Simulation summary

When CsScSSe (R3m) is calculated with MS2, the volume is 27.5 Å³ per atom.
When Ni2Si (Pnma) is calculated with HSE06, the volume is 10.7 Å³ per atom. In the lab, Ni2Si (Pnma) shows a volume of 10.92 Å³/atom (diffraction).